DFT results

| Compound | Space group | System | Theory | Result | experiment |
|---|---|---|---|---|---|
| Sn3CuBa | I4mm, tetragonal | -1% biaxial strain in the (100) plane | MACE-MPA-0 (machine-learned potential) | frequency of the lowest Γ-point optical mode (negative values denote imaginary frequencies) 58.11 cm^-1 | - |
| Ti2ZnN | P63/mmc | -2.4% uniaxial strain along [1-100] | r2SCAN | frequency of the lowest Γ-point optical mode (negative values denote imaginary frequencies) 82.89 cm^-1 | - |
| Ca2N2F | C2/c, monoclinic | - | r2SCAN | frequency of the lowest Γ-point optical mode (negative values denote imaginary frequencies) 143.7 cm^-1 | - |
| rhombohedral perovskite AlLaO3 | - | -4.5% biaxial strain in the (0001) plane, other dimensions held | SG4 | frequency of the lowest Γ-point optical mode (negative values denote imaginary frequencies) 180.9 cm^-1; mean clamped-ion dielectric constant 4.867; static refractive index n(0) averaged over directions 2.206; birefringence (ne − no) 0.000 | unstrained AlLaO3 (R-3c): refractive index = 2 (at 1240 nm, spectroscopic ellipsometry); unstrained AlLaO3 (perovskite, R-3c): electronic permittivity = 4.51 (single crystal, FTIR reflectivity with factorized TO-LO fit) |
| ordered In0.75Ga0.25Se0.5S0.5 | R3m, rhombohedral | - | rVV10 | frequency of the lowest Γ-point optical mode (negative values denote imaginary frequencies) 20.59 cm^-1 | - |
| V2BC | Amm2, orthorhombic | on the lattice of Ti2BC | r2SCAN | frequency of the lowest Γ-point optical mode (negative values denote imaginary frequencies) 198.5 cm^-1 | - |
| LaMoN3 | Cmcm | - | HSE06 | frequency of the lowest Γ-point optical mode (negative values denote imaginary frequencies) 80.97 cm^-1 | - |
| SnSrO3 | Cmcm, orthorhombic | +0.8% uniaxial strain along [100] | PBEsol | frequency of the lowest Γ-point optical mode (negative values denote imaginary frequencies) 87.75 cm^-1; mean clamped-ion dielectric constant 4.399; static refractive index n(0) averaged over directions 2.097 | - |